Computed values

monoclinic GeSiZr₂ (space group C2/m); DFT (PBEsol); formation energy -0.67 eV per atom
tetragonal CuO₂Zn (space group P-4m2); SevenNet-0 (machine-learned potential); bulk elastic modulus 136 GPa
CdRuP2 (space group R3m); r2SCAN meta-GGA; Fermi-surface average of vF 3.744 10⁵ m/s
paraelectric LiNbO₃ (space group R-3c), -1.5% biaxial strain in the (0001) plane; PET-OMAD-S (machine-learned potential); volume per atom 10.4 Å^3/atom [experimental value: unstrained LiNbO3 (R-3c): volume = 10.29 Å³/atom (diffraction)]
monoclinic Ge₅N₈Si (space group Pm); DFT (PBEsol) (remark: doubtful); hole effective mass (harmonic mean over directions) 6.748 m0
trigonal HfN₂Zr (space group P3m1); MACE-MPA-0 (machine-learned potential); volume per atom 12.0 Å^3/atom
Pb3ZnTe4 (space group R-3m); MACE-MPA-0 (machine-learned potential); frequency of the lowest Γ-point optical mode (negative values denote imaginary frequencies) -25.62 cm-1
tetragonal Hg₃Te₄Zn (space group P-4m2), +1.2% biaxial strain in the (001) plane; Stillinger-Weber (force field); volume per atom 32.6 Å^3/atom
cubic ClRb (space group Fm-3m), on the lattice of KCl; r2SCAN meta-GGA; mean NN distance 3.145 Å; ⟨d⟩ from the Rb site to its 6 NNs 3.145 Å
trigonal Cd₃SeTe₂ (space group P3m1), +1% uniaxial strain along [1-100]; TPSS (remark: doubtful: it includes the strain energy of another functional's geometry); elastic strain energy 0.498 meV atom⁻¹
Ni2GeSi (space group P4/mmm); MACE-MPA-0 (machine-learned potential); formation energy -0.21 eV per atom
orthorhombic Cd₂InN (space group Cmcm); revPBE; formation energy 0.36 eV per atom
orthorhombic O₉Pb₃SnTi₂ (space group Pmm2); r2SCAN0; computed band gap 4.13 eV
TaW3Mo2 (space group Cm), -1% uniaxial strain along [010]; CHGNet 0.3.0 (machine-learned potential); elastic strain energy 0.567 meV atom⁻¹; axial stress under uniaxial loading (tensile positive) -1.161 GPa
C2Ge5Si5 (space group P3m1); HSE06 hybrid DFT (remark: doubtful: the step to a band edge, which was taken from another method's bands, may not hold here); computed band gap 0.00 eV
S₂V, 2D sheet; PBEsol+U; magnetic moment 0.33 μ_B/atom
orthorhombic Au₂MgS₄Si (space group Pmn2₁); DFT-LDA; computed direct gap Eg,dir 1.686 eV
NiAlF5 (space group C2/m), +1.6% biaxial strain in the (001) plane, other dimensions held; PBEsol+U; magnetic moment 0.00 μ_B/atom
orthorhombic O₉Pb₃Ti₂Zr (space group Cmm2), +4.5% shear strain between [010] and [100]; PBE+U (remark: doubtful); hole effective mass (harmonic mean over directions) 0.617 m0
rhombohedral GeS₃Sr (space group R32); MACE-MPA-0 (machine-learned potential); bulk elastic modulus 52 GPa
cubic KLaMgO₆Te (space group F-43m); DFT-LDA; computed band gap 2.07 eV
Cs2AgCrCl6 (space group P-3m1), -2% uniaxial strain along [11-20]; DFT-LDA; largest atomic spin magnetic moment 3.050 μ_B; elastic strain energy 1.254 meV atom⁻¹; axial stress under uniaxial loading (tensile positive) -0.814 GPa
Mn2Te3 (space group R-3c); DFT-LDA; magnetic moment 0.00 μ_B/atom
trigonal AsBrMn₂ (space group P3m1), on the lattice of Mn2PBr; HSE06 hybrid DFT (remark: doubtful: differences from other cells or methods may come from unequal k-meshes, smearings or other settings); largest atomic spin magnetic moment 4.095 μ_B